Simulation summary

Calculations on Ge3SnC4 (Pm) with HSE06 yield an energy of formation of 0.97 eV/atom. With PBEsol, we obtain for FePt2Ni (P4/mmm) an energy of formation of -0.19 eV/atom. Calculations on Fr2TlScCl6 (Fm-3m) with PBEsol+SOC yield an energy of formation of -1.91 eV/atom. With SevenNet-0 (machine-learned potential), we obtain for Mo3Ru2Ni (P-6m2) an energy of formation of 0.01 eV/atom. When SeO2 (P42/mbc) is measured, the formation enthalpy is -225 kJ/mol (298 K, Kubaschewski thermochemical tables). With PBEsol, we obtain for beta-SeO2 (remark: doubtful: it includes the strain energy of another functional's geometry) an energy of formation of -0.71 eV/atom. With r2SCAN+D3(BJ)-ATM, we obtain for Nb2Pd (I4/mcm) an energy of formation of -0.08 eV/atom. With r2SCAN, we obtain for TiCu3 (P4/mmm) an energy of formation of -0.02 eV/atom. Calculations on ordered Sn0.5Ge2.5C (R3m) with PET-MAD-S 1.6 (machine-learned potential) yield an energy of formation of 0.52 eV/atom. With r2SCAN, we obtain for K2SCl6 (Fm-3m) an energy of formation of -1.15 eV/atom. With SG4, we obtain for Na2LiTaSSe3 (Cm) (remark: doubtful: it includes the strain energy of another functional's geometry) an energy of formation of -0.93 eV/atom. When Cu3SbS4 (I-42m) is measured, the formation enthalpy is -200 kJ/mol (298 K, EMF). Calculations on Cu3SbS4 (P-43m) with HSE06 yield an energy of formation of -0.30 eV/atom. With HSE06, we obtain for L21 TiRu2Al an energy of formation of -0.97 eV/atom. Calculations on In3Ga4P7 (R3m) with r2SCAN yield an energy of formation of -0.42 eV/atom. With MACE-MPA-0 (machine-learned potential), we obtain for CsPbTlCl6 (P312) an energy of formation of -1.31 eV/atom. Calculations on Fr2NbSeBr5 (I4mm) with PBEsol yield an energy of formation of -1.39 eV/atom. With PET-MAD-S 1.6 (machine-learned potential), we obtain for ordered Cs1.5Rb0.5Te (P-4m2) an energy of formation of -1.25 eV/atom.